Crystal  Symmetry  Case  Functional  Remark  Result  experiment
theta-tantalum(III) nitride  -  -  PBEsol  -  lattice constant a 2.9241 Å; lattice constant c 2.8708 Å  a = 2.938, c = 2.883 Å (diffraction)
indium zinc oxide (amorphous, 5 In per 1 Zn)  -  In atom (bonded to 5 O at 2.06 to 2.34 Å), non-defective cell, melt-quench realization 2  r2SCAN with semicore states  such values missed their lab check, which had only other elements; a learned potential made the glass; the sign means little, as η is near 1  quadrupole coupling C_Q of ¹¹⁵In -236 MHz  -
decomposition of C<sub>2</sub>H<sub>5</sub>* to C<sub>2</sub>H<sub>4</sub>* + H* over Al/Ni-terminated NiAl(110) in the presence of coadsorbed CN (4.3 nm⁻²)  -  supercell area of 0.94 nm²  optB88-vdW//rev-vdW-DF2  not checked against measurements; the search may have missed a lower arrangement of the layer  reaction energy (each species adsorbed separately) 0.18 eV  -
low-density amorphous structure of InGaZnO<sub>4</sub> at 5.53 grams per cubic centimetre  -  O atom (bonded to 3 In and 1 Ga at 1.84 to 2.61 Å), non-defective cell, melt-quench realization 5  HSE06 on r2SCAN geometries  such values missed their lab check; a learned potential made the glass  quadrupole coupling C_Q of ¹⁷O 3.77 MHz  -
alpha-trisilicon tetranitride  P31c  Pt replacing Si, Wyckoff position 6c, coordinated by 4 N at an average distance of 1.74 Å  DD-RSH-CAM  -  distance from the Pt atom to its nearest neighbour, N (charge -4) 2.04 Å; displacement of the Pt atom from the lattice site (charge -4) 0.79 Å  -
two-layer HfS<sub>2</sub> with antiparallel alignment and atomic planes ordered AbC AcB from bottom to top  -  atomic planes listed from the bottom, A/B/C for anions and a/b/c for cations  LDA  not checked against measurements  valence band maximum relative to the vacuum above -6.322 eV; conduction band minimum relative to the vacuum above -5.448 eV  -
osmium  P6<sub>3</sub>/mmc  free-standing [2-1-10] nanowire (d = 0.44 nm), 3 atoms per unit cell, T = 300 K, transport along the wire axis  RPBE on rescaled r2SCAN geometries  not checked against measurements  ballistic conductance 2.50 G₀; ballistic conductance per cross-sectional area 1.24 ×10¹⁵ S/m²; ratio to the bulk's ballistic conductance per area 1.06; ratio to the bulk's conductivity (at the same constant relaxation time) 0.659; share of the ballistic conductance in the majority spin channel 40 %  -
a parallel bilayer of WS2 on MoS2 in AbA BcB stacking  -  sites lettered from the bottom, anions in capitals, strained to a common lattice, in an applied vertical field D/ε0, positive upward, atoms held fixed  LDA  not checked against measurements  out-of-plane electronic polarizability per area over ε0 (slope of the potential step against the field) 10.35 Å  -
pristine W(110)  -  reaction HfCl4 → HfCl3* + Cl* at a full inhibitor layer of butylamine (bound by BuNH2 → C4H10N* + ½ H2; 6.1 per nm²), surface cell area 1.48 nm²  rev-vdW-DF2//r2SCAN+rVV10  not checked against measurements; a higher saddle may lie on the way; from a constrained structure, not a true saddle; the top may be a constrained point on the way into the layer  transition-state energy (relative to the separated reactants) 3.13 eV; shift of the transition-state energy by the inhibitor (inhibited less uninhibited surface, each at its best site) 5.75 eV  -
amorphous In-Ga-Zn oxide (In:Ga:Zn = 1:3:6)  -  11 non-hydroxyl O atoms (those within 4 Å of the defect) at interstitial H (charge -1; as a hydroxyl; nearest metals Zn at 2.4 Å, Zn at 2.4 Å, In at 2.6 Å, Zn at 2.7 Å and Zn at 2.7 Å)  r²SCAN  not checked against measurements; a learned potential made the glass; metals trap two of the electrons, and in HSE06 such forms are almost never as stable as charge +1; without the cell's charged background, about 0.2 eV higher per unit of positive charge  mean initial-state O 1s binding-energy shift (relative to the same atoms without the defect) -0.14 eV  -
gaseous MoHF3⁺  -  doublet, cation of: trifluorohydridomolybdenum  ωB97X-D3(BJ)  -  Mo-H distance 1.646 Å; shortest Mo-F distance (center to ligand) 1.761 Å; longest Mo-F distance (center to ligand) 1.782 Å; smallest F-Mo-F angle 108 degrees; largest F-Mo-F angle 131 degrees; smallest F-Mo-H angle 99 degrees  -
BeO  P63mc  I2 stacking fault on (0001), under 3% tensile strain along the plane's normal, counting the work against that constant stress  r²SCAN  not checked against measurements  fault energy 63.3 mJ/m²  -
gold dialuminide  Fm-3m  fluorite phase, (001)[100] shear deformation with the remaining strain components free to relax  r²SCAN  this method missed its lab check; the structure may change to another form before the highest stress  ideal shear strength (first peak of the true stress) 5.15 GPa; ratio of the ideal strength to the shear modulus 0.094  -
N on O's site in amorphous In-Ga-Zn oxide (In:Ga:Zn = 1:4:1)  -  at an O site originally bonded to Ga at 1.91 Å, Zn at 1.92 Å, In at 2.44 Å  HSE06 (relaxed in HSE06)  a learned potential made the glass; not checked against measurements, and a related check on crystals missed; one site in one model  reaction energy of filling the O vacancy (negative if favourable) (from ½N2, charge 0 when empty and -1 when filled, Fermi level at the conduction band minimum) -0.44 eV; reaction energy of filling the O vacancy (negative if favourable) (from ½N2, charge +2 when empty and -1 when filled, Fermi level at the conduction band minimum) -0.28 eV  -
indium monophosphide  F-43m  uniaxial tension along [111] superimposed on a constant hydrostatic pressure of 4 GPa, other stress components relaxed, stress and strain relative to the hydrostatic state  r²SCAN  -  lowest phonon frequency (over a small supercell's wavevectors without the translations, negative if imaginary, at 10% tensile strain) 1.73 THz; lowest phonon frequency (over a small supercell's wavevectors without the translations, negative if imaginary, at 15% tensile strain) 1.42 THz  -
abstraction Al(CH<sub>3</sub>)<sub>3</sub>(g) + H(g) → Al(CH<sub>2</sub>)(CH<sub>3</sub>)<sub>2</sub>(g) + H<sub>2</sub>(g)  -  -  ωB97X-D3(BJ)  -  activation entropy at 298 K and 1 bar (from separated reactants, doublet path) -80.8 J/(mol K); zero-point contribution to the activation enthalpy (from separated reactants, doublet path) -5.1 kJ/mol  -
cadmium(II) telluride  F-43m  stretched along [100], otherwise unconstrained  PBEsol  not checked against measurements; in r2SCAN an instability sets in before the peak  engineering tensile strain at the peak stress 37.5 %  -
Cu_5 cluster on α-cristobalite SiO<sub>2</sub>(101) with 4.9 single silanols per nm²  -  non-reacted adsorption configuration  r2SCAN+rVV10  this method missed its lab check; may include a change of the surface itself; the flat form isn't level  energy of the heaped or upright form less the flat-lying form 0.03 eV  -
fluorinated wurtzite ZnO(10-10) with 11.9 F/nm²  -  reaction Zn* + 2 F* + HCl(g) → Zn vacancy + ZnFCl(g) + HF(g) at a top Zn atom (originally bonded to 4 F and 1 O), 1.34 nm² supercell  RPBE//r2SCAN+rVV10  r2SCAN+rVV10 missed its lab check on which materials etch; the surface is metastable, as it has a lower form  overall reaction energy per atom removed 0.78 eV  -
Hf2Ag  I4/mmm  r2SCAN structure  PBEsol + Boltzmann transport with a constant mean free path  the same calculation in r2SCAN missed its lab check  apparent carrier density from the size of the mean Hall coefficient at 295 K 1.74 ×10²² cm⁻³; Hall mobility at 295 K per nm of mean free path 1.84 cm²/(V s)  -
gaseous PEt2⁺  -  singlet, cation of: diethylphosphorus  ωB97X-D3(BJ)  -  shortest P-C distance (center to ligand) 1.789 Å; longest P-C distance (center to ligand) 1.809 Å; C-P-C angle 103 degrees  -
mixed H/Br-terminated Si(111), made from the one-H-per-top-Si-atom surface by replacing 2.6 H per nm² with Br  -  reaction H(surface) + HBr(g) → Br(surface) + H2(g), 1.15 nm² supercell  rev-vdW-DF2//r2SCAN+rVV10  r2SCAN+rVV10 missed its lab check on metals  mean reaction energy (from zero up to this coverage) -0.96 eV; mean reaction energy (from 0.9 per nm² up to this coverage) -0.95 eV  -
free pair of neutral sodium and zirconium atoms  -  head-on approach along the lowest potential curve found, at the stated c.m. energy  scalar-relativistic r2SCAN  not checked against measurements  distance of closest approach (at 300 eV) 0.699 Å; distance of closest approach (at 1000 eV) 0.4838 Å; distance of closest approach (at 3000 eV) 0.3156 Å  -
single N atom on hydroxylated monoclinic-phase ZrO<sub>2</sub>(-111) with a bridging OH density of 4.5 nm⁻²  -  surface coverage 0.75 /nm²  r2SCAN+rVV10  -  shortest bond from adsorbate N to surface Zr 2.21 Å; shortest bond from adsorbate N to surface O 1.40 Å  -
gaseous TaH2Cl  -  name: chlorodihydridotantalum  B2GP-PLYP-D3(BJ)//ωB97X-D3(BJ)  the singlet is spin-contaminated, so the true gap is probably about twice this  electronic energy of the singlet relative to the triplet 0.22 eV  -
Mg at the bcc Mo Σ13 (510)[001] symmetric tilt boundary  -  substituted for Mo where the boundary is most open, one solute atom per 0.76 nm² of grain boundary  r²SCAN  this method missed its lab check  segregation energy from a substitutional site in bulk Mo (negative if bound) -0.81 eV  -
B2 AuZn  Pm-3m  -  r2SCAN + Boltzmann transport with electron-phonon scattering  this method missed its lab check; the lattice has imaginary phonons at 295 K in one or more functionals; the phonons aren't converged  phonon-limited resistivity at 295 K 10.5 μΩ cm; electron mean free path at 295 K, as ρλ over the phonon-limited resistivity 7.88 nm  -
Ca<sub>5</sub>Cu<sub>2</sub>Cd  I4/mcm  crystal structure from r2SCAN  HSE06  -  product ρλ of resistivity and mean free path (constant mean free path, along a) 18.7 ×10⁻¹⁶ Ω m²; product ρλ of resistivity and mean free path (constant mean free path, along c) 24.0 ×10⁻¹⁶ Ω m²; product ρλ of resistivity and mean free path (constant mean free path, from the conductivity's mean over directions) 20.2 ×10⁻¹⁶ Ω m²  -
GaP  P63mc  extrinsic stacking fault on (0001)  HSE06 on r2SCAN geometries  -  step in an electron's potential energy across the fault (going towards the cation face) -0.001 eV  -
free pair of neutral antimony and xenon atoms  -  lowest state found, E(AB) − E(A) − E(B)  scalar-relativistic r2SCAN  not checked against measurements  interaction energy (1.4 Å apart) 72.37 eV; interaction energy (1.5 Å apart) 51.47 eV; interaction energy (1.6 Å apart) 36.67 eV; interaction energy (1.8 Å apart) 18.57 eV; interaction energy (2 Å apart) 9.421 eV; interaction energy (2.2 Å apart) 4.912 eV  -
a free-standing (001) film of 6 cation layers cut from monoclinic (P21/c) HfO2  -  with 1 × (O replaced by 2 Cl) on each face per 26 Å² cell  r2SCAN+rVV10  not checked against measurements  spacing between cation layers 1 and 2 (counted from the surface, mean of both faces) 2.375 Å; spacing between cation layers 2 and 3 (counted from the surface, mean of both faces) 2.522 Å; spacing between cation layers 3 and 4 (counted from the surface, mean of both faces) 2.542 Å  -
aqueous conversion of [Cu(C6H5N3)(H2O)2]⁺ (distorted T-shaped, singlet, ligand bound by 1 ring N, protonated at ring N) to [Cu(C6H5N3)(H2O)3]⁺ (tetrahedral, singlet, ligand bound by 1 ring N, protonated at ring N)  -  balanced by liquid water; ligand, in any protonation state: benzotriazole  PBE0-D3(BJ)/SMD//B3LYP-D4 with no outer waters  not checked against measurements  standard Gibbs energy change at 25 °C 9.3 kJ/mol  -